Simulation summary

According to PBEsol, Ga4P3As [Cm] has a density ρ of 4.474 g/cm^3, a ⟨d_NN⟩ of 2.363 Å, a lattice parameter along the a axis of 12.88 Å, a lattice constant b of 3.887 Å, a lattice parameter c of 6.726 Å and a β (conventional cell) of 100.1 degrees. At the PBEsol level, Rb3In [#225] (at 6 GPa) shows a density ρ of 4.544 g/cm^3, a ⟨d_NN⟩ of 3.532 Å and an average Rb-site bond length (12 nearest neighbors) of 3.714 Å. At the PBEsol level, CoPtNi6 [#25] shows a density ρ of 11.36 g/cm^3, a ⟨d_NN⟩ of 2.452 Å, a lattice parameter along the a axis of 4.074 Å, a lattice constant b of 5.027 Å, a lattice parameter c of 4.329 Å and an average Co-site bond length (12 nearest neighbors) of 2.487 Å. As measured, Se (P3221) has a density of 4.81 g/cm³ (hexagonal chains, 298 K) and a = 4.364, c = 4.959 Å (gray, hexagonal). At the PBE+D3(BJ) level, trigonal Se [P3221] shows a density ρ of 5.367 g/cm^3, a ⟨d_NN⟩ of 2.445 Å, a lattice parameter along the a axis of 4.060 Å, a lattice parameter c of 5.135 Å and an average Se-site bond length (2 nearest neighbors) of 2.445 Å. According to PBEsol, ZrNi4Ag [F-43m] has a density ρ of 9.391 g/cm^3, a ⟨d_NN⟩ of 2.515 Å, a lattice parameter along the a axis of 6.745 Å and an average Ag-site bond length (16 nearest neighbors) of 2.827 Å. According to PBE, HfZrSe4 [P21/m] has a density ρ of 6.873 g/cm^3, a ⟨d_NN⟩ of 2.708 Å, a lattice parameter along the a axis of 7.385 Å, a lattice constant b of 3.952 Å, a lattice parameter c of 10.02 Å and a β (conventional cell) of 104.5 degrees. According to PBEsol, Pb5C3Ge2 [#160] has a density ρ of 8.916 g/cm^3, a ⟨d_NN⟩ of 2.457 Å, a lattice parameter along the a axis of 3.693 Å, a lattice parameter c of 57.59 Å and a mean first-shell distance at the Pb site of 2.797 Å. At the PBEsol level, Li2FCl [P4/mmm] shows a density ρ of 2.241 g/cm^3, a ⟨d_NN⟩ of 2.297 Å, a lattice parameter along the a axis of 3.320 Å, a lattice parameter c of 4.593 Å and an average Li-site bond length (6 nearest neighbors) of 2.330 Å. In experiments on MnZn (Pm-3m), a = 3.07 Å (diffraction). At the PBEsol level, MnZn [#221] shows a density ρ of 7.852 g/cm^3, a ⟨d_NN⟩ of 2.547 Å, a lattice parameter along the a axis of 2.941 Å and an average Mn-site bond length (8 nearest neighbors) of 2.547 Å. As measured, TiB2 (P6/mmm) has a density of 4.5 g/cm³ (pore-free) and a = 3.028 Å (hexagonal). At the PBE level, AlB2-type titanium diboride [#191] shows a density ρ of 4.490 g/cm^3, a ⟨d_NN⟩ of 1.961 Å, a lattice parameter along the a axis of 3.033 Å, a lattice parameter c of 3.227 Å and an average Ti-site bond length (12 nearest neighbors) of 2.381 Å. According to PBEsol, WNiAl10 [#149] has a density ρ of 4.742 g/cm^3, a ⟨d_NN⟩ of 2.727 Å, a lattice parameter along the a axis of 4.829 Å, a lattice parameter c of 8.883 Å and an average Ni-site bond length (12 nearest neighbors) of 2.749 Å. In experiments on ScMn2 (P63/mmc), a = 5.033, c = 8.278 Å (MgZn2 type (C14)). According to PBEsol, ScMn2 Laves phase has a density ρ of 6.426 g/cm^3, a ⟨d_NN⟩ of 2.526 Å, a lattice parameter along the a axis of 4.827 Å, a lattice parameter c of 7.932 Å and an average Sc-site bond length (16 nearest neighbors) of 2.864 Å.